{"formula": "ordered Sn0.5Si0.5O2", "sg": "No. 3", "case": "-1.5% uniaxial strain along [100]", "xc": "PBEsol", "cell parameter a [Å]": 5.653, "b [Å]": 5.321, "c [Å]": 8.434, "crystallographic density Dx [g/cm³]": 4.182, "average nearest-neighbor distance ⟨dNN⟩ [Å]": 1.718, "minimum distance from Si to its nearest neighbors [Å]": 1.625}
{"formula": "Co", "sg": "No. 225", "measured": "volume = 11.17 Å³/atom (diffraction)", "xc": "PBEsol", "cell volume per atom [Å³/atom]": 10.4}
{"formula": "K6NbAsSe8", "sg": "No. 146", "xc": "PBEsol", "cell volume per atom [Å³/atom]": 30.9}
{"formula": "LiAgAl2Si2", "sg": "No. 164", "xc": "PBE", "crystallographic density Dx [g/cm³]": 3.494, "average nearest-neighbor distance ⟨dNN⟩ [Å]": 2.606, "cell parameter a [Å]": 4.209, "c [Å]": 6.967, "⟨dNN⟩ (Al site, 3-fold coordination) [Å]": 2.484}
{"formula": "NiAs-type CrTe", "sg": "No. 194", "case": "-2% biaxial strain in the (0001) plane", "xc": "SevenNet-0 (machine-learned potential)", "E_strain [meV/atom]": 4.374, "mean in-plane normal stress in the tension-positive convention [GPa]": -1.314}
{"formula": "TaHf2VC2", "sg": "No. 8", "case": "on the lattice of TaNb2VC2", "xc": "r2SCAN", "density of electronic states g(E) within roughly 0.2 eV on either side of the Fermi level [states/eV per atom]": 0.814}
{"formula": "ZrSnSe4", "sg": "No. 10", "case": "+3% biaxial strain in the (100) plane", "xc": "PBE+D3(BJ)", "cell parameter a [Å]": 5.817, "b [Å]": 3.883, "c [Å]": 6.912, "crystallographic density Dx [g/cm³]": 5.600, "average nearest-neighbor distance ⟨dNN⟩ [Å]": 2.721, "minimum distance from Se to its nearest neighbors [Å]": 2.703}
{"formula": "MnPtSb", "sg": "No. 216", "measured": "volume = 19.86 Å³/atom (diffraction)", "xc": "CHGNet 0.3.0 (machine-learned potential)", "cell volume per atom [Å³/atom]": 20.4}
{"formula": "ordered Si0.125Ge0.875", "sg": "No. 156", "case": "-4.5% uniaxial strain along [0001]", "xc": "PBEsol", "uniaxial tensile stress (negative in compression) [GPa]": -6.721}
{"formula": "Sr2BiTaO6", "sg": "No. 14", "case": "on the lattice of Ca2BiTaO6", "xc": "r2SCAN", "average nearest-neighbor distance ⟨dNN⟩ [Å]": 2.101, "⟨dNN⟩ (Sr site, 6-fold coordination) [Å]": 2.525}
{"formula": "ordered YAl0.5In0.5N2", "sg": "No. 119", "xc": "PBE", "crystallographic density Dx [g/cm³]": 5.983, "average nearest-neighbor distance ⟨dNN⟩ [Å]": 2.173, "cell parameter a [Å]": 4.816, "c [Å]": 8.988, "⟨dNN⟩ (Al site, 6-fold coordination) [Å]": 2.277}
{"formula": "ordered GaTe0.75S0.25", "sg": "No. 65", "xc": "PBE", "remark": "doubtful: the gap is so narrow that the bands may be crossed or inverted", "calculated minimum direct energy gap [eV]": 0.082}